optB88-vdW gives Ag5FCl4 in I4/mmm (biaxial ε∥ = +3%, (100) plane) a calculated energy band gap of 0.22 eV. LDA gives a sheet of PbBr2 a calculated energy band gap of 2.59 eV. PBE predicts that VReS2Te2 in P-6m2 has a calculated energy band gap of 0.00 eV. PBE0@PBE gives NaLaHf2S6 in Amm2 a calculated energy band gap of 2.48 eV. PBE predicts that ordered InSb0.6As0.4 in I-4m2 (biaxial ε∥ = -0.75%, (001) plane) has a calculated energy band gap of 0.00 eV. In the lab, unstrained InSb0.6As0.4 (alloy, F-43m) shows an optical gap of 0.1 eV (298 K, approximate composition of gap minimum; may be raised by Moss-Burstein shift, optical absorption). LDA gives Zn2Hg2Se3Te in Pm a calculated energy band gap of 0.00 eV. HSE06@PBE gives SnBi4Te7 in P-3m1 (biaxial ε∥ = +0.75%, (0001) plane) (remark: doubtful: the step to a band edge, which was taken from another method's bands, may not hold here) a calculated energy band gap of 0.51 eV. LDA predicts that dimolybdenum nitride in I4_1/amd (+1% uniaxial deformation along [001]) has a calculated energy band gap of 0.00 eV. Measurements on unstrained Mo2N (phase not stated) find a band gap of 0 eV (a metal, no gap). PBE0@PBE predicts that WMoS2Se2 in P3m1 (at 1 GPa) has a calculated energy band gap of 1.75 eV. Experiment gives WMoS2Se2 (alloy, P63/mmc) an optical gap of 1.74 eV (nanostructure, UV-Vis absorbance). PBE+D3(BJ) predicts that AuInSSe in Pmm2 has a calculated energy band gap of 0.00 eV. HSE06 predicts that cubic SrHfO3 in Pm-3m has a calculated energy band gap of 5.31 eV. In the lab, it shows a band gap of 6.1 eV (cubic perovskite). SCAN gives LiICl2 in R-3m a calculated energy band gap of 1.88 eV.